## LiYO2 (space group P4/nmm)
HSE06 results
calculated Eg^dir: 2.90 eV

## orthorhombic perovskite cadmium hafnate
HSE06 results
calculated Eg^dir: 4.06 eV

## rhombohedral NaPrTe2 (space group #166)
HSE06 results
remark: 4f levels left out
calculated Eg^dir: 2.71 eV

## triclinic AgPbF6 (space group #2)
HSE06 results
calculated Eg^dir: 2.82 eV

## orthorhombic strontium azide (space group #70)
HSE06 results
calculated Eg^dir: 5.00 eV

## Ra3Y4O9 (space group R32)
HSE06 results
calculated Eg^dir: 4.44 eV

## monoclinic NaBaScSi2O7 (space group #11)
HSE06 results
calculated Eg^dir: 6.39 eV

## triclinic GaSbO4·H2O (space group #2)
HSE06 results
calculated Eg^dir: 3.53 eV

## SrB2S4 (space group P21/c)
HSE06 results
calculated Eg^dir: 3.82 eV

## tetragonal zirconium oxysulfide (space group #129)
HSE06 results
calculated Eg^dir: 1.66 eV

## orthorhombic strontium zinc oxide (space group #62)
r2SCANh results
calculated Eg^dir: 3.67 eV
calculated density: 5.62 g/cc
energy above the lowest-energy combination of other phases: -13 meV/atom
measured: SrZnO2 (Pnma): band gap 3.95 eV (nanostructure, optical absorption edge)

## tetragonal Li2(BF4)F (space group #141)
HSE06 results
calculated Eg^dir: 10.25 eV

## B-Ta2O5 (space group C2/c)
HSE06 results
calculated Eg^dir: 4.94 eV
calculated electronic band gap Eg with SOC included: 4.70 eV
measured: Ta2O5 (Amm2): band gap 4.0 eV (powder, diffuse reflectance); Ta2O5 (phase not stated): band gap 3.9 eV

## BaMg2O3 (space group Immm)
HSE06 results
calculated Eg^dir: 4.93 eV
calculated electronic band gap Eg with SOC included: 4.71 eV

## trigonal CdPtSeO6 (space group #163)
HSE06 results
calculated Eg^dir: 3.36 eV

## orthorhombic PrAsTe (space group #62)
HSE06 results
remark: 4f levels left out
calculated Eg^dir: 0.50 eV

## orthorhombic Ag2SiS3 (space group #36)
r2SCAN results
calculated Eg^dir: 2.14 eV

## orthorhombic strontium selenogallate (space group #66)
HSE06 results
calculated Eg^dir: 2.90 eV
calculated electronic band gap Eg with SOC included: 2.76 eV

## hexagonal BaAl2O4 (space group P63)
HSE06 results
calculated Eg^dir: 5.85 eV
measured: optical gap 6.5 eV (roughly, at 10 K, by ultraviolet excitation spectroscopy, on a powder)

## tetragonal Sr4Bi2O (space group #107)
HSE06 results
calculated Eg^dir: 1.60 eV
calculated electronic band gap Eg with SOC included: 0.88 eV

## tetragonal Li2ZnSiTe4 (space group #82)
HSE06 results
calculated Eg^dir: 2.64 eV

## BN (space group F-43m)
HSE06 results
calculated Eg^dir: 10.59 eV
measured: BN (hexagonal (layered), P63/mmc): smallest direct gap 6.42 eV (film, 300 K, photocurrent excitation spectroscopy)

## orthorhombic Ga4SnO7 (space group #31)
HSE06 results
calculated Eg^dir: 4.25 eV
calculated electronic band gap Eg with SOC included: 3.89 eV

## cubic Cd3BeTe4 (space group #215)
HSE06 results
calculated Eg^dir: 2.10 eV
calculated electronic band gap Eg with SOC included: 1.80 eV